RbCrSe2 (I-4m2) / r²SCAN / net magnetic moment: 0.8 μB/atom
Mn3Rh (Pm-3m), +2.25% biaxial strain in the (001) plane / optB88-vdW / net magnetic moment: 0.3 μB/atom
WCrSi2C4 (P3m1) / vdW-DF-cx / net magnetic moment: 0.2 μB/atom
Pd2Ni (I4/mmm), +1% uniaxial strain along [001] / OFR2 / net magnetic moment: 0.5 μB/atom
cubic perovskite CaFeO3 / LDA / net magnetic moment: 0.7 μB/atom
ZnMnF6 (R-3) / HSE / net magnetic moment: 0.4 μB/atom; vs expt.: saturation moment per atom = 0.359 μB (LiSbF6 type, 4.2 K, magnetization vs 1/H)
ScZrCoZn (P4mm) / r²SCAN / net magnetic moment: 0.2 μB/atom
NaFeI4 (I-4) / HSE / net magnetic moment: 0.0 μB/atom
NbNi2 (P6/mmm), on the lattice of MoNi2 / r²SCAN / net magnetic moment: 0.0 μB/atom
Mn5Fe3 (R32) / GGA-PBEsol / net magnetic moment: 0.9 μB/atom
MgMnO2 (P4/mmm) / OFR2 (remark: not the ground state) / net magnetic moment: 1.2 μB/atom
Li3UO4 (I4/mmm), +3% uniaxial strain along [100] / GGA-PBEsol / net magnetic moment: 0.1 μB/atom
CuMnAs (P4/nmm), -3% biaxial strain in the (001) plane / GGA-PBEsol (remark: not the ground state) / net magnetic moment: 0.8 μB/atom
SrRuO3 (I4/mcm), +0.5% biaxial strain in the (110) plane / LDA / net magnetic moment: 0.3 μB/atom; vs expt.: SrRuO3 (Pnma): net moment = 0.324 μB/atom (roughly, extrapolated to 0 K, by SQUID magnetometry, on a single crystal)
TaV2MoO6 (R3) / r²SCAN (remark: doubtful) / net magnetic moment: 0.3 μB/atom
Ni3Si (I4/mmm), on the lattice of Ni3Ge / r²SCAN / net magnetic moment: 0.0 μB/atom